AlN by r2SCAN-L => cell volume per atom 10.4 Å^3/atom [experiment: volume 10.43 Å³/atom (diffraction)]
hexagonal W5B21 (P63/m, hexagonal) by PBE0 => cell volume per atom 8.4 Å^3/atom
cerussite (PbCO3) by PBE => cell volume per atom 14.1 Å^3/atom [experiment: volume 13.54 Å³/atom (diffraction)]
cubic GdPd3 (Pm-3m, cubic) by r2SCAN+rVV10 => cell volume per atom 17.1 Å^3/atom [experiment: volume 16.98 Å³/atom (diffraction)]
orthorhombic KGaSnSe4 (I222, orthorhombic) by vdW-DF-cx => cell volume per atom 30.3 Å^3/atom
URu2Si2 (I4/mmm) by r2SCAN => cell volume per atom 16.6 Å^3/atom [experiment: volume 16.40 Å³/atom (diffraction)]
triclinic Na2Be4(B2O5)(BO3)2 (P1, triclinic) by rev-vdW-DF2 => cell volume per atom 9.7 Å^3/atom
zabuyelite (Li2CO3) (C2/c, monoclinic) by LAK => cell volume per atom 9.6 Å^3/atom [experiment: volume 9.74 Å³/atom (diffraction)]
Tl2SnS3 (C2/m) by RPBE => cell volume per atom 39.2 Å^3/atom [experiment: volume 27.15 Å³/atom (diffraction)]
chalcopyrite CdSiAs2 (I-42d, tetragonal) by SCAN => cell volume per atom 23.7 Å^3/atom
B2 YRh (Pm-3m, cubic) by rev-vdW-DF2 => cell volume per atom 19.8 Å^3/atom [experiment: volume 19.77 Å³/atom (diffraction)]
fluorite-type LaH2 by r2SCAN => cell volume per atom 15.2 Å^3/atom [experiment: volume 15.00 Å³/atom (diffraction)]